Simulation summary

Ba3In(BO3)3 (R-3, no. 148) by r2SCAN meta-GGA → pressure dependence ∂ν_i/∂P of the highest-frequency vibration 5.0 cm-1/GPa, Grüneisen parameter of the highest-frequency mode 0.33, lowest mode Grüneisen constant from 50 cm-1 upwards -0.06, bulk modulus B 85 GPa
zircon-type LuVO4 (I41/amd, no. 141) by r2SCAN meta-GGA → pressure dependence ∂ν_i/∂P of the highest-frequency vibration 5.6 cm-1/GPa, Grüneisen parameter of the highest-frequency mode 0.91, lowest mode Grüneisen constant from 50 cm-1 upwards -8.9, bulk modulus B 149 GPa [experiment: bulk modulus 147 GPa (powder, high-pressure X-ray diffraction in methanol-ethanol)]
Ca2Cu2Ga (Immm, no. 71) by r2SCAN meta-GGA → pressure dependence ∂ν_i/∂P of the highest-frequency vibration 5.0 cm-1/GPa, Grüneisen parameter of the highest-frequency mode 1.30, lowest mode Grüneisen constant from 50 cm-1 upwards 0.9, bulk modulus B 54 GPa
Ba3TiSn2O9 (P-3m1, no. 164) by r2SCAN meta-GGA → pressure dependence ∂ν_i/∂P of the highest-frequency vibration 7.8 cm-1/GPa, Grüneisen parameter of the highest-frequency mode 1.72, lowest mode Grüneisen constant from 50 cm-1 upwards 0.63, bulk modulus B 166 GPa